Simulation summary

Q: What does SG4 give for Ba2BiInS5 (Cmc21)?
A: The average volume per atom is 26.3 Å³/atom.
When it is measured, the volume is 27.36 Å³/atom (293 K, diffraction).